Computed values

We ran PET-OMAD-S (machine-learned potential) on GaAl2BSb4 (space group Amm2) and found that its lowest optical phonon at the zone centre (negative if imaginary) is 36.01 cm⁻¹, its mean lattice thermal conductivity at 300 K is 17.41 W/(m K) and its mean lattice thermal conductivity at 300 K with a single isotope of each element is 17.79 W/(m K). When zircon-type lutetium orthophosphate (at 8 GPa) is calculated with r2SCAN meta-GGA, the lowest optical phonon at the zone centre (negative if imaginary) is 82.54 cm⁻¹, the mean lattice thermal conductivity at 300 K is 20.42 W/(m K), the lattice thermal conductivity across the c axis at 300 K is 19.52 W/(m K), the lattice thermal conductivity along the c axis at 300 K is 22.22 W/(m K) and the mean lattice thermal conductivity at 300 K with a single isotope of each element is 20.44 W/(m K). In the lab, LuPO4 (I41/amd) at ambient pressure shows a thermal conductivity of 11.97 W/(m K) (polycrystal, 98% dense, 293 K, from thermal diffusivity and specific heat). We ran PET-OMat-S+D3(BJ) (machine-learned potential) on In4PAsSb2 (space group No. 25) (+1% biaxial strain in the (001) plane) and found that its lowest optical phonon at the zone centre (negative if imaginary) is 29.85 cm⁻¹. When wurtzite beryllia (space group No. 186) is calculated with DFT (PBEsol), the lowest optical phonon at the zone centre (negative if imaginary) is 323.7 cm⁻¹, the mean lattice thermal conductivity at 300 K is 369.9 W/(m K), the lattice thermal conductivity across the c axis at 300 K is 371.5 W/(m K), the lattice thermal conductivity along the c axis at 300 K is 366.6 W/(m K) and the mean lattice thermal conductivity at 300 K with a single isotope of each element is 377.8 W/(m K). In experiments on it, the thermal conductivity is 370 W/(m K) (300 K), the thermal conductivity is 370 W/(m K) (bromellite, in the basal plane) and the thermal conductivity is 209 W/(m K) (311 K). When TiRh7 (space group No. 225) is calculated with DFT (PBEsol), the lowest optical phonon at the zone centre (negative if imaginary) is 123.0 cm⁻¹, the electron-phonon coupling constant λ is 0.342 and the electrons' mean free path at 300 K is 7.897 nm. We ran r2SCAN meta-GGA on Mn6InGaC2 (space group No. 225) (+1% uniaxial strain along [001]) and found that its lowest optical phonon at the zone centre (negative if imaginary) is 102.8 cm⁻¹. When Al4SiC4 (space group No. 186) (+1.5% biaxial strain in the (0001) plane, other dimensions held) is calculated with r2SCAN meta-GGA, the lowest optical phonon at the zone centre (negative if imaginary) is 84.78 cm⁻¹. When MgCd2ZnSO3 (space group No. 6) (+0.8% uniaxial strain along [010]) is calculated with r2SCAN meta-GGA, the lowest optical phonon at the zone centre (negative if imaginary) is 64.20 cm⁻¹.